Simulation summary

At the r2SCAN level, ordered BeSn<sub>0.5</sub>Ge<sub>0.5</sub>Bi<sub>2</sub> (I-4) shows a density of 7.353 g/cc, a mean NN distance of 2.605 angstrom, a length of lattice vector a of 6.159 angstrom, a unit cell dimension c of 12.45 angstrom and a ⟨d<sub>NN</sub>⟩ (Bi site, 4-fold coordination) of 2.686 angstrom.

At the PBEsol level, CaScIrPt (Amm2) (remark: doubtful) shows a density of 10.38 g/cc.

According to r2SCAN, Au<sub>2</sub>Ge (Fm-3m) (remark: doubtful) has a density of 13.37 g/cc.

At the PBEsol level, SmIrAl<sub>6</sub> (P4/mmm) (remark: not the ground state) shows a density of 5.528 g/cc, a mean NN distance of 2.597 angstrom, a length of lattice vector a of 4.219 angstrom, a unit cell dimension c of 8.513 angstrom and a ⟨d<sub>NN</sub>⟩ (Sm site, 16-fold coordination) of 3.398 angstrom.

According to r2SCAN, ordered Ba<sub>0.25</sub>Ca<sub>0.75</sub>MgSbH (I4mm) has a density of 3.928 g/cc, a mean NN distance of 2.627 angstrom, a length of lattice vector a of 6.309 angstrom, a unit cell dimension c of 17.97 angstrom and a ⟨d<sub>NN</sub>⟩ (Sb site, 4-fold coordination) of 2.859 angstrom.

According to r2SCAN, NiAu<sub>2</sub>Sn<sub>4</sub> (R-3m) has a density of 10.02 g/cc, a mean NN distance of 2.675 angstrom, a length of lattice vector a of 4.369 angstrom, a unit cell dimension c of 27.90 angstrom and a ⟨d<sub>NN</sub>⟩ (Ni site, 8-fold coordination) of 2.686 angstrom.

At the PBEsol level, NiIn4 (I41/a) (remark: doubtful: this method may have relaxed the cell to another structure than the given one) shows a density of 7.851 g/cc, a mean NN distance of 2.638 angstrom, a length of lattice vector a of 6.018 angstrom, a unit cell dimension c of 12.10 angstrom and a ⟨d<sub>NN</sub>⟩ (Ni site, 8-fold coordination) of 2.643 angstrom.

When NaSnAs (P63mc) is measured, a = 4.015, c = 11.766 Å (single crystal, 300 K, single-crystal X-ray diffraction). At the r2SCAN level, NaSnAs (P6<sub>3</sub>mc) shows a density of 4.394 g/cc, a mean NN distance of 2.813 angstrom, a length of lattice vector a of 4.031 angstrom, a unit cell dimension c of 11.63 angstrom and a ⟨d<sub>NN</sub>⟩ (As site, 3-fold coordination) of 2.701 angstrom.

According to r2SCAN, Au2InSn (Pm) (Pm order with 0% unlike pairs) has a density of 11.29 g/cc and a mean NN distance of 2.819 angstrom.

According to r²SCAN+rVV10, WSTe (P2/m) has a density of 8.905 g/cc, a mean NN distance of 2.527 angstrom, a length of lattice vector a of 5.713 angstrom, a lattice parameter b of 3.316 angstrom, a unit cell dimension c of 6.895 angstrom and a cell angle beta (conventional cell) of 101.3 deg.

At the r2SCAN level, Mn2As2O7 (C2/m) (no spin) shows a density of 4.441 g/cc and a mean NN distance of 1.779 angstrom.

According to r2SCAN, Hf<sub>3</sub>Co<sub>2</sub>Pt<sub>2</sub>Si<sub>5</sub> (Pmm2) has a density of 9.957 g/cc, a mean NN distance of 2.420 angstrom, a length of lattice vector a of 4.058 angstrom, a lattice parameter b of 8.153 angstrom, a unit cell dimension c of 5.969 angstrom and a ⟨d<sub>NN</sub>⟩ (Pt site, 8-fold coordination) of 2.606 angstrom.